A15 Nb3Sn (Pm-3n) by r²SCAN → formation energy from the elements -0.23 eV atom⁻¹; vs experiment: NbSn0.3333 (alloy, Pm-3n): formation enthalpy -21.59 kJ/mol (298 K, Knudsen effusion mass spectrometry at high temperature)